Calculated properties

compound	space group	case	method	remark	result	experiment
infinite-layer SrCuO2	P4/mmm	[110]–[001] shear strain: +6.75%	r2SCAN	-	N(E) within ~0.2 eV of E_F 0.173 states/eV per atom; average Fermi velocity 6.938 10⁵ m/s; E_strained − E_unstrained 10.37 meV per atom; shearing stress 3.752 GPa	-
rhombohedral LaGaO3	R-3c	+1.2% uniaxial deformation along [1-100]	LDA	-	computed direct gap E_g,dir 3.540 eV	unstrained LaGaO3 (Pnma): band gap = 4.4 eV
trigonal TaReS3Se	P3m1	-	rVV10	-	N(E) within ~0.2 eV of E_F 0.742 states/eV per atom; Voigt–Reuss–Hill shear modulus 21.55 GPa; polycrystalline Young's modulus (Hill) 57.04 GPa; elastic tensor component C11 143.8 GPa; elastic tensor component C12 90.29 GPa; elastic tensor component C13 6.93 GPa	-
orthorhombic ordered InAs0.4Sb0.6	Imm2	-4.5% biaxial strain parallel to (001), zero out-of-plane strain	PBEsol	-	E_strained − E_unstrained 47.27 meV per atom; ⟨σ_∥⟩ (tension positive) -5.840 GPa	-
tetragonal InGa4P2Bi3	I-4m2	-	MACE-MPA-0 (machine-learned potential)	-	bulk elastic modulus 51 GPa	-
orthorhombic niobium vanadium nitride NbVN2	Pmm2	2/2 superlattice	PBEsol	doubtful	bulk resistivity at room temperature 39.2 μΩ cm	-
tetragonal intermetallic Ta2MoNi	P4/mmm	-	r2SCAN	-	mean atomic volume 15.5 Å3/atom	-
rhombohedral ordered BaGa0.5Al0.5	R3m	biaxially strained by +3% in the (0001) plane	HSE06	without LO-TO splitting	top zone-centre optical mode 270 cm^-1	-